Zn2MgO3 [Imm2] / r2SCANh / magnetic moment per atom 0.00 μB/atom
InPt2Mg3 [Fd-3m] / r²SCAN / average volume per atom 18.9 Å³/atom
TiGeTe6 [C2/m], no spin / r2SCAN+rVV10 / formation energy from the elements -0.34 eV/atom
ordered ZnSe0.2S0.8 [I-4m2] / G0W0@r2SCAN (with r2SCAN's spin-orbit coupling added) / theoretical G0W0+SOC direct band gap 3.36 eV / theoretical energy of the minimum direct gap above Eg in G₀W₀ with SO coupling 0.00 eV
In6Cu6Na [Immm] / r²SCAN / modulus of rigidity 33 GPa / modulus of elasticity 87 GPa
BaAl2O7B2 [R32] / HSE / formation energy from the elements -2.96 eV/atom
Sc3RhO [Cmcm] / r2SCAN, at 300 K with vibrations / equilibrium volume at 300 K (r2SCAN + phonons) 16.29 Å³/atom
AuBi23Te24Se24 [Cm] / r2SCAN+rVV10 / modulus of rigidity 12 GPa / modulus of elasticity 30 GPa
olivine-type CaYGaO4 [Pnma] / DD-r2SCANH with spin-orbit coupling / smallest vertical gap relative to the band gap Eg, both from DD-r2SCANH 0.00 eV
CuZn2GaTe4 [I-42m] / derived from HSE06, and from the study of doping limits (r2SCAN, against HSE06's band edges) / Fermi energy range ΔEF between the two doping limits 0.79 eV
ordered ZrI1.5Cl1.5 [Amm2] / HSE / theoretical direct gap Eg^dir 0.91 eV / theoretical band gap in the presence of spin-orbit coupling 0.80 eV
W2B [I4/mcm] / r2SCAN+rVV10 / average volume per atom 12.2 Å³/atom; vs observed: volume = 12.26 Å³/atom (diffraction)